Calculated properties

compound & symmetry & system & measured & method & remark & result \\
\hline
Pb2SbVO6 & Amm2 & - & - & DFT (PBEsol) & - & unit-cell parameter a 8.077 Å; b-axis length 5.623 Å; c 5.676 Å; volumetric mass density 8.800 g/cm^3; ⟨d_NN⟩ 2.066 Å \\
SrNb2C2 & P2/m & - & - & SevenNet-l3i5 (machine-learned potential) & without LO-TO splitting & top zone-centre optical mode 588 cm⁻¹ \\
Fe2RuPd & Pmmm & on the lattice of Fe2CoPd & - & DFT (PBEsol) & - & magnetic moment per atom 1.09 μ_B/atom \\
mullite-type Bi2Al4O9 & - & - & volume 11.91 Å³/atom (diffraction) & PET-OMAD-S (machine-learned potential) & - & V/N 11.9 Å³ per atom \\
FeCo2NiB2 & Cm, #8 & - & - & DFT (PBE) & - & shortest Ni–X distance (X in the first shell) 2.125 Å; maximum first-shell Ni–neighbour separation r_max 2.690 Å \\
FeCoPd & I4mm, #107 & - & - & DFT (PBE) & - & unit-cell parameter a 2.813 Å; c 9.828 Å; volumetric mass density 9.446 g/cm^3; ⟨d_NN⟩ 2.488 Å \\
Cs3Rb2Br2I3 & I4/mmm & - & - & DFT (PBEsol) & - & lowest zone-center optical phonon frequency (negative if imaginary) 11.99 cm⁻¹ \\
Ruddlesden–Popper Li2La2Ti3O10 & - & pressurized to 4 GPa & Li2La2Ti3O10 (I4/mmm) at ambient pressure: band gap 3.64 eV (powder) & WC & - & computed minimum direct energy gap 2.163 eV \\
PbSe & P6_3/mmc, #194 & - & PbSe (Fm-3m): volume 28.67 Å³/atom (298 K, diffraction) & DFT-LDA & - & V/N 34.4 Å³ per atom \\
WCrS2Se2 & P3m1, #156 & - & - & rev-vdW-DF2 & - & V/N 18.4 Å³ per atom \\
Ba2ZrSnO6 & P4/mmm, #123 & - & - & MACE-MPA-0 (machine-learned potential) & - & shear modulus (VRH average) 82.25 GPa; E_Hill 206.5 GPa; elastic constant C11 259.4 GPa; elastic constant C12 78.09 GPa; elastic constant C13 80.84 GPa; elastic constant C33 267.4 GPa \\
BiNbO4 & I-4m2, #119 & pressurized to 5 GPa & BiNbO4 (P-1) at ambient pressure: volume 13.55 Å³/atom (diffraction) & DFT (PBE) & - & V/N 15.6 Å³ per atom \\